MgBeCd4Se6 (#156) was studied in DFT-r2SCAN, where its computed energy band gap equals 1.4 eV. Within DFT-HSE06, MnBO3 (#167) (on the lattice of YbBO3) is found to have a computed energy band gap of 0.0 eV. Within DFT (LDA), YLuSi2O7 (C2) (on the lattice of YLuGe2O7) is found to have a computed energy band gap of 4.4 eV. Ti2HfS4Se2 (#8) was studied in HSE06+D3(BJ), where its computed energy band gap equals 0.7 eV. Within DFT-PBEsol, Pb3CdTe4 (#166) (-1.2% biaxial strain in the (0001) plane) is found to have a computed energy band gap of 0.2 eV. In3AlN2As2 (Pm) (on the lattice of Ga3AlN2As2) was studied in TASK, where its computed energy band gap equals 0.0 eV. PdNiSi (#129) (on the lattice of PdNiGe) was studied in DFT (LDA), where its computed energy band gap equals 0.0 eV. PNO2F6 (#12) (at 2 GPa) was studied in DD-PBE0, where its computed energy band gap equals 9.8 eV. Within DFT-r2SCAN, ThSi2-type yttrium disilicide (+1% biaxial strain in the (110) plane, other dimensions held) is found to have a computed energy band gap of 0.0 eV. Measurements on unstrained YSi2 (phase not stated) find a band gap of 0 eV (metallic, no gap). Within SCAN, face-centered cubic argon is found to have a computed energy band gap of 9.5 eV. Experimentally, Ar (Fm-3m) has a band gap of 14.15 eV (fcc). Within DFT-HSE06, Na2LiSbS4 (#82) (on the lattice of Na2LiSbSe4) is found to have a computed energy band gap of 3.2 eV. Within DFT-PBEsol, Zr2N2O (#12) (+2% biaxial strain in the (100) plane) is found to have a computed energy band gap of 1.6 eV. Within DFT-HSE06, VAu4 (#12) (+2.4% shear strain between [010] and [100]) is found to have a computed energy band gap of 0.0 eV. Ni3Ag (#25) was studied in WC, where its computed energy band gap equals 0.0 eV. Within DFT-r2SCAN, Li2ZnBr2I2 (#1) (+2% uniaxial strain along [010]) is found to have a computed energy band gap of 4.0 eV. Within B1WC, molybdic anhydride-II (+3% shear strain between [100] and [010]) is found to have a computed energy band gap of 3.2 eV. Experimentally, unstrained MoO3 (orthorhombic layered, Pnma) has a band gap of 3.0 eV.